DFT (PBEsol) gives Cu substituting for Ni in Zr2Ir2CoNiAl2 (P-4m2) (1 in 4) a density of electronic states g(E) within roughly 0.4 eV on either side of the Fermi level of 0.551 states/eV per atom, a spin polarisation in the vicinity of the Fermi level of 12.93 % and a largest single-site spin moment (m_max) of 1.076 μB.
In experiments on bulk SrTa2O6 (Pnma), the band gap is 4.4 eV (powder, diffuse-reflection absorption spectroscopy). DFT (PBEsol) gives the (010) surface of SrTa2O6 (C2/m) (7.7 Å film) a calculated bandgap energy of 3.73 eV.
DFT-LDA predicts that As substituting for C in B6C (R-3m) (1 in 8) (remark: doubtful: it includes the strain energy of another functional's geometry) has an energy of substitution of -0.20 eV.
HSE06 hybrid DFT gives the (1 1 0) Sr2SbBr surface (I4_1/amd) (d_slab = 9.2 Å) an ionisation energy of 3.92 eV.